Calculated properties

crystal  symmetry  case  measured  functional  remark  result
6R-TaS2  -  Au_Ta (site 1 of 2), 1 in 8  -  OFR2  doubtful: it includes the strain energy of another functional's geometry  energy of substitution 4.49 eV
SnSr2O4  No. 138  Bi_Sn, 1 in 4  undoped SnSr2O4 (Cmce): optical gap = 4.6 eV (roughly, at an unstated temperature, by optical absorption)  BLYP  -  calculated widest gap in the density of states around E_F 0.995 eV; calculated gap between the highest occupied and lowest unoccupied levels 0.000 eV
NbTaO5  No. 6  neutral Li_i, 28-atom cell, from the pure elements  -  revTPSS  doubtful: it includes the strain energy of another functional's geometry  defect formation enthalpy ΔH_f -1.73 eV
AlGa4La  No. 63  -  -  DFT-LDA  -  DOS within ~0.4 eV of E_F 0.433 states/eV per atom
Al4ScY5  No. 123  neutral V_Sc, 40-atom cell  -  DFT (r2SCAN)  doubtful: the result may have an error that comes from the set-up or the analysis  mean outward relaxation of the nearest neighbours around the defect -0.062 Å
Zn2NbHf  No. 123  neutral V_Zn, 32-atom cell  -  vdW-DF-C09  -  DOS within ~0.4 eV of E_F 0.721 states/eV per atom
Al3IrNb2  No. 194  (10-10) facet, 13.4 Å film  -  hybrid DFT (HSE06)  -  calculated bandgap 0.00 eV
CuWTi  No. 129  -  -  EAM (force field)  -  Voigt–Reuss–Hill shear modulus 72.08 GPa; Young's modulus (Voigt–Reuss–Hill average) 185.7 GPa; elastic tensor component C11 225.1 GPa; elastic tensor component C12 112.0 GPa; elastic tensor component C13 114.7 GPa; elastic tensor component C33 187.1 GPa